At the TPSSh level, PtS3Se3Sn2 in P3m1, No. 156 shows a calculated E_g (direct) of 1.818 eV.
At the r2SCAN+D3(BJ) level, Cu2HgS4Si in I-42m, No. 121 (at 4 GPa) shows a calculated E_g (direct) of 0.930 eV.
In the lab, La3Au3Sb4 (I-43d) shows a smallest direct gap of 0.7 eV (polycrystal, optical reflectivity). According to GW (G₀W₀@HSE06), La3Au3Sb4 in I-43d has a calculated E_g (direct) of 1.177 eV.
At the HSE12 level, GaAl3N2P2 in P3m1 (-1.5% biaxial strain in the (11-20) plane) shows a calculated E_g (direct) of 0.301 eV.
According to SCAN+rVV10, Nb2Te9 in C2/c, No. 15 has a calculated E_g (direct) of 0.608 eV.
At the r2SCAN+D3(BJ) level, In2O11Si4 in P-1, No. 2 shows a calculated E_g (direct) of 2.832 eV.
According to HSE06, B3O15P3PbSr2 in C2, No. 5 (+3% uniaxial strain along [100], other dimensions held) has a calculated E_g (direct) of 6.750 eV.
At the M06-2X level, cubic double perovskite AlNbO6Sr2 (+3% biaxial strain in the (001) plane, other dimensions held) shows a calculated E_g (direct) of 7.767 eV.
Measurements on unstrained Hf2SSe3 (alloy, P-3m1) find a band gap of 1.35 eV (300 K, optical absorption edge). According to r2SCAN+D3(BJ), Hf2SSe3 in P3m1 (-3% biaxial strain in the (0001) plane, other dimensions held) has a calculated E_g (direct) of 1.454 eV.
At the sX-LDA level, Ca2O3Zn in P-3m1, No. 164 shows a calculated E_g (direct) of 5.115 eV.
When InP (P63mc) is measured, the band gap is 1.42 eV (nanostructure, 300 K, photoluminescence). At the OFR2 level, wurtzite InP in P63mc, No. 186 (+1.5% shear strain between [0001] and [1-100]) shows a calculated E_g (direct) of 0.803 eV.
At the TASK level, P5Y in P21/m, No. 11 shows a calculated E_g (direct) of 1.271 eV.
According to HSEsol, LaLuRb2Te4 in P2/m, No. 10 has a calculated E_g (direct) of 2.045 eV and a hole conductivity effective mass (directional harmonic mean) of 0.377 m_e.
According to r2SCAN-L, Al2Ga5Sb7 in I-4m2, No. 119 (+2.4% uniaxial strain along [001]) has a calculated E_g (direct) of 0.491 eV.
Measurements on Bi2O3 (P-421c) find a band gap of 2.58 eV (β, tetragonal). At the HSEsol level, Bi2O3 in P-421c shows a calculated E_g (direct) of 2.738 eV.
According to HSE06, ordered ZnSe0.5S0.5 in P-4m2, No. 115 has a calculated E_g (direct) of 2.679 eV and a hole conductivity effective mass (directional harmonic mean) of 0.370 m_e.